[rev-vdW-DF2] BiCoO2S (space group Pmm2), at 3 GPa: volume = 14.3 Å³/atom
[SevenNet-l3i5 (machine-learned potential)] 2H-carborundum (space group P63mc), -1.5% uniaxial strain along [11-20]: volume = 10.4 Å³/atom [experimental value: unstrained SiC (P63mc): volume = 10.34 Å³/atom (diffraction)]
[LDA] LiBS2 (lithium metathioborate) (space group P3m1), +1% uniaxial strain along [0001]: volume = 14.4 Å³/atom
[GFN1-xTB (tight binding)] wurtzite copper monoiodide, -0.8% uniaxial strain along [0001]: volume = 29.6 Å³/atom [experimental value: unstrained CuI (P63mc): volume = 28.51 Å³/atom (diffraction)]
[MACE-MPA-0 (machine-learned potential)] Na5CoSO2 (space group P4/mmm), -0.5% biaxial strain in the (001) plane: volume = 19.4 Å³/atom [experimental value: unstrained Na5CoSO2 (P4/mmm): volume = 18.92 Å³/atom (diffraction)]
[PBE] HgZnSTe (space group R3m), at 2 GPa: volume = 27.0 Å³/atom
[rigid-ion Morse (force field)] Li2CaGeO4 (lithium calcium germanate) (space group I-42m), -1.5% biaxial strain in the (001) plane: volume = 11.0 Å³/atom [experimental value: unstrained Li2CaGeO4 (I-42m): volume = 10.89 Å³/atom (diffraction)]
[PBE] RhPtCu2Al8 (space group C222): volume = 15.5 Å³/atom